First-principles data

KLiSO₄ (space group F-43m) by r2SCAN -> volume per atom 16 A^3/atom [measured: KLiSO4 (P63): volume 14.12 Å³/atom (diffraction)]